Simulation summary

stannite-type HgCu₂GeS₄, +2% uniaxial strain along [100], other dimensions held
functional: DFT-LDA
computed E_gap: 0.00 eV
experiment: unstrained HgCu2GeS4 (high-temperature orthorhombic, Pmn21): band gap = 1.6 eV

Cu₄AuHf (F-43m)
functional: HSE06 hybrid DFT
computed E_gap: 0.00 eV

NpLi₄O₅ (I4/m)
functional: ωB97X
computed E_gap: 9.12 eV

Pb₂BaTe₃ (P-3m1), -1% biaxial strain in the (0001) plane
functional: rMS-RPBEl
computed E_gap: 1.41 eV

Al₂Ga₂Sc (I4/mmm)
functional: DFT-LDA
computed E_gap: 0.00 eV

Sn₂TiO₆ (P-31m)
functional: evGW0@PBEsol
computed E_gap: 4.45 eV

C₈H₆N₂O₂Se₄ (P-1), -0.8% biaxial strain in the (100) plane
functional: rVV10
computed E_gap: 0.49 eV

SiSe₂ (silicon diselenide) (P2₁/c)
functional: PBE0-1/3
computed E_gap: 4.50 eV
experiment: SiSe2 (phase not stated): band gap = 2.4 eV

SnKAs (P6₃mc), +2% biaxial strain in the (10-10) plane, other dimensions held
functional: HSE06@PBE
computed E_gap: 0.57 eV
experiment: unstrained SnKAs (P63mc): band gap = 0.65 eV (powder, diffuse reflectance)

orthorhombic dichromium boride, +2.4% biaxial strain in the (001) plane
functional: HSE06 hybrid DFT
computed E_gap: 0.00 eV
experiment: unstrained Cr2B (Fddd): band gap = 0 eV (a metal, no gap)

ZnPt₂Co (P4mm), on the lattice of CoNi2Zn
functional: BLYP
computed E_gap: 0.00 eV

Ir₂NpSi₂ (P4/nmm)
functional: r2SCAN meta-GGA
remark: not the ground state
computed E_gap: 0.00 eV